DFT results

* GeSi5C5Sn [P3m1]: DFT (PBE) (remark: doubtful: it includes the strain energy of another functional's geometry) formation energy -0.06 eV/atom
* SnSi5C6 [P3m1], -1.5% uniaxial strain along [0001]: HSEsol theoretical smallest direct gap 3.287 eV
* BaTeO4 [F-43m]: DFT (PBEsol) density 4.358 g/cm³, mean distance to the nearest neighbour 2.073 Å, lattice constant a 7.944 Å, mean distance from the Te site to its 4 nearest neighbours 1.833 Å
* Pb4S3Se [C2/m]: DFT (PBE) (remark: doubtful) hole mass (harmonic mean over directions) 0.145 m_e
* hexagonal GeO2: rigid-ion Morse (force field) volume 16.6 Å³/atom [observed: volume 13.54 Å³/atom (298 K, diffraction)]
* BaTiO3 [Amm2], -0.75% biaxial strain in the (010) plane: GW (G₀W₀@PBE) theoretical band gap 3.61 eV [observed: unstrained BaTiO3 (perovskite, P4mm): band gap 3.3 eV (approximate)]
* Cu2TaNbO6 [R3], at 6 GPa: DFT (PBE) electron effective mass 0.55 m_e
* rock-salt AlSb [Fm-3m]: WC density of states within about 0.2 eV of the Fermi level 0.571 states/eV per atom, mean Fermi velocity 8.921 10⁵ m/s
* ordered Hf0.5Ti0.5TaSi4 [Pm]: r2SCAN meta-GGA density of states within about 0.4 eV of the Fermi level 0.382 states/eV per atom
* SnSi3C4 [Amm2], +1.6% uniaxial strain along [100], other dimensions held: HSE06@PBE theoretical smallest direct gap 2.175 eV
* GaB2N2P [P3m1]: SevenNet-l3i5 (machine-learned potential) volume 9.4 Å³/atom
* Mn2Fe3 [Fmmm], -3.6% (001) biaxial strain: MEAM (force field) energy relative to the unstrained cell 34.61 meV/atom, mean in-plane stress, positive in tension -13.84 GPa
* RhCo3 [Cmmm], +1.6% (010) biaxial strain: DFT (PBE) lattice constant a 5.222 Å, lattice constant b 7.026 Å, lattice constant c 2.627 Å, density 9.639 g/cm³, mean distance to the nearest neighbour 2.552 Å, shortest distance from Co to its first shell of neighbours 2.552 Å
* BaHfO2S [P4/mmm]: SevenNet-l3i5 (machine-learned potential) formation energy -2.72 eV/atom
* Ga5AlP3As3 [Pmm2], [001] axis strained uniaxially by +2%: PET-OMat-S (machine-learned potential) energy relative to the unstrained cell 2.249 meV/atom, uniaxial stress, positive in tension 1.649 GPa
* RuAg [Cmmm]: DFT (PBEsol) density of states within about 0.2 eV of the Fermi level 1.288 states/eV per atom, mean Fermi velocity 3.756 10⁵ m/s, spin polarisation near the Fermi level 3.78 %, largest spin moment on one atom 0.494 μB
* Li3Ag3Sn2 [Pmm2]: DFT (PBEsol) lattice constant a 4.696 Å, lattice constant b 5.967 Å, lattice constant c 4.956 Å, density 6.958 g/cm³, mean distance to the nearest neighbour 2.840 Å, shortest distance from Li to its first shell of neighbours 2.810 Å
* Mn3Co3S8 [R-3m], -1.2% (0001) biaxial strain: DFT (PBE) volume 15.3 Å³/atom
* In2AlAs3 [P3m1], lattice parameters set to In2AlP3 values: r2SCAN meta-GGA theoretical smallest direct gap 1.300 eV
* B27 FeB, +1.2% (001) biaxial strain: DFT (PBE) density of states within about 0.2 eV of the Fermi level 0.798 states/eV per atom, spin polarisation near the Fermi level -70.68 %, largest spin moment on one atom 1.251 μB, mean in-plane stress, positive in tension 5.874 GPa [observed: unstrained FeB (Pnma): ordered moment 1.1 μB (for Fe, 4 K, magnetisation)]
* KNiPS4 [P4_2/mnm], +3% (001) biaxial strain: HSEsol theoretical smallest direct gap 2.851 eV
* TiSiC2 [R3m]: PET-OMat-S (machine-learned potential) bulk modulus 172 GPa
* ordered In0.5Ga1.5O3 [R3], +3% (0001) biaxial strain: GFN1-xTB (tight binding) energy relative to the unstrained cell 15.42 meV/atom, mean in-plane stress, positive in tension 7.147 GPa
* ordered LaGa0.5Al0.5O3 [C2/m]: SevenNet-0 (machine-learned potential) volume 11.7 Å³/atom
* Ag2Hg [P6/mmm], lattice parameters set to Ag2Bi values: DFT (PBE) theoretical band gap 0.00 eV
* tetragonal CuI, [110] axis strained uniaxially by +1%: PET-OMAD-S+D3(BJ) (machine-learned potential) energy relative to the unstrained cell 0.123 meV/atom, uniaxial stress, positive in tension 0.174 GPa
* TaBi2SbO10 [P4mm], at 4.5 GPa: DFT (PBEsol) volume 19.4 Å³/atom
* Sc3Al2InN6 [P-1], P-1 chemical order, 43% hetero-pairs: r2SCAN meta-GGA volume 10.7 Å³/atom
* PaN [P6_3mc]: MACE-MPA-0 (machine-learned potential) shear modulus (Hill average) 32.44 GPa, Young's modulus (Hill average) 88.25 GPa, energy relative to the rocksalt structure 558.8 meV/atom, Poisson's ratio (Hill average) 0.360, longitudinal speed of sound in a polycrystal 3.710 km/s, transverse speed of sound in a polycrystal 1.735 km/s
* Sb2S3, two-dimensional crystal, lattice parameters set to Sb2Se3 values: r2SCAN meta-GGA electron effective mass 0.17 m_e
* Sr3VMnO8 [R3m]: DFT (PBEsol) largest spin moment on one atom 1.581 μB
* ordered Ge0.125Si0.875 [Amm2], +1% (100) biaxial strain: DFT-LDA hole mass (harmonic mean over directions) 0.203 m_e, energy relative to the unstrained cell 2.675 meV/atom, mean in-plane stress, positive in tension 2.106 GPa